Simulation summary

BZO [I4/mcm, no. 140] / r2SCAN meta-GGA / volume 14.9 Å³ per atom [expt.: BaZrO3 (Pm-3m): volume 14.73 Å³/atom (diffraction)]
Co2NiSi6 [P-3m1, no. 164] / PET-OMat-S (machine-learned potential) / volume 12.9 Å³ per atom
tungstenite (tungsten disulphide) [P63/mmc, no. 194] / DFT-LDA / volume 17.1 Å³ per atom [expt.: volume 17.68 Å³/atom (diffraction)]
Ba [Im-3m] / PET-OMAD-S (machine-learned potential) / volume 58.3 Å³ per atom [expt.: volume 62.50 Å³/atom (5 K, diffraction)]
LaB2O4Br [P-1, no. 2] / PBEsol+D3 / volume 13.5 Å³ per atom
β-trilithium phosphate / DFT (PBEsol) / volume 9.6 Å³ per atom [expt.: volume 9.72 Å³/atom (diffraction)]
BaSrZrSnO6 [F-43m] / rigid-ion Morse (force field) / volume 14.2 Å³ per atom
MnCrAl2O4Cl4 [Fmm2, no. 42] / rVV10 / volume 15.7 Å³ per atom
sodium lutetium sulfide [R-3m, no. 166] / r2SCAN meta-GGA / volume 21.6 Å³ per atom [expt.: volume 21.69 Å³/atom (300 K, diffraction)]
zinc-blende SiGe [F-43m] / rev-vdW-DF2 / volume 21.9 Å³ per atom
SnGeSi2O8 [C2, no. 5] / SevenNet-l3i5+D3(BJ) (machine-learned potential) / volume 16.1 Å³ per atom
BiSb3SeTe5 [Cm] / PBE+D3(BJ) / volume 31.1 Å³ per atom
Mg4ZrGeO8 [I-4, no. 82] / MACE-MPA-0+D3(BJ) (machine-learned potential) / volume 13.2 Å³ per atom
W2S3Se [Pm, no. 6] / PBE+D3(BJ) / volume 18.1 Å³ per atom
Tl3Al3P3SbAs2 [P31m, no. 157] / PET-OMat-S+D3(BJ) (machine-learned potential) / volume 26.0 Å³ per atom
Na5InS4 [P21/m, no. 11] / DFT (PBEsol) / volume 22.9 Å³ per atom